Calculated properties

| formula | space group | case | method | remark | result | lab value |
|---|---|---|---|---|---|---|
| NaK₃S₂ | P4̄m2 | - | MACE-MPA-0 (machine-learned potential) | - | ΔE_f -1.03 eV atom⁻¹ | - |
| Mn5Fe | P-62m | +2.25% shear strain between [11-20] and [1-100] | r²SCAN | - | mean nearest-neighbor separation 2.420 Å; distance from iron to the closest atom in its first coordination shell 2.416 Å; longest center-to-vertex distance in the Fe coordination polyhedron 2.481 Å | - |
| Au₆TaNbS₈ | P4̄m2 | - | BLYP | - | effective mass of electrons 0.23 mₑ | - |
| HgZnSe2 | Pmc21 | - | LDA | - | mean atomic volume 24.7 Å^3/atom | - |
| Ag₂AuIn | P4/mmm | - | HSE06 | without LO-TO splitting | highest-frequency Γ mode without LO–TO splitting 143 cm^-1 | - |
| AgZn₂Ga | R3m | - | r²SCAN+rVV10 | - | calculated E_g 0.00 eV | - |
| SnAgGe | F4̄3m | - | HSE06 | - | density of states within about 0.2 eV of the Fermi energy 0.517 states/eV per atom | - |
| B8 BaO | - | - | PBEsol | - | lowest ω_opt(Γ) (< 0 if imaginary) 81.78 cm^-1; mean κ_lat (T = 300 K) 4.235 W m⁻¹ K⁻¹; in-plane (⊥ c) lattice thermal conductivity at room temperature 3.931 W m⁻¹ K⁻¹; c-axis lattice thermal conductivity at room temperature 4.843 W m⁻¹ K⁻¹; directionally averaged lattice thermal conductivity at room temperature without isotope scattering 4.244 W m⁻¹ K⁻¹ | BaO (Fm-3m): thermal conductivity = 2.3 W/(m K) (300 K) |
| Cu3Au-type HfPt₃ | - | ε_biax = -0.75% in the (001) plane | SG4 | - | mean atomic volume 15.6 Å^3/atom | unstrained HfPt3 (P63/mmc): volume = 15.83 Å³/atom (diffraction) |
| Nb₂WMo | Fm3̄m | - | SevenNet-0 (machine-learned potential) | - | lowest ω_opt(Γ) (< 0 if imaginary) 24.82 cm^-1 | - |
| Al7P6Sb | R3m | - | PBEsol | - | ΔE_f -0.48 eV atom⁻¹ | - |
| In2Al2P3As | R3m | +2% uniaxial strain along [0001] | PBEsol | - | strain energy 3.488 meV/atom; uniaxial stress (+ tensile, − compressive) 2.399 GPa | - |
| PtNi₂Al | I4̄m2 | - | PBEsol | without LO-TO splitting | highest-frequency Γ mode without LO–TO splitting 322 cm^-1 | - |
| AuSn₂Sb | R3m | - | HSE06 | - | ΔE_f 0.03 eV atom⁻¹ | - |
| HgZnSTe | R3m | - | Stillinger-Weber (force field) | - | C44 21.03 GPa; Poisson's ratio ν_H in the Hill approximation 0.348; polycrystalline longitudinal sound velocity 3.865 km/s; polycrystalline transverse sound velocity 1.866 km/s; Debye temperature derived from elastic moduli 209.9 K | - |
| FeAl | Imma | external pressure of 4 GPa | LDA | - | calculated E_g 0.00 eV | FeAl (Pm-3m) at ambient pressure: band gap = 0 eV (metallic, no gap) |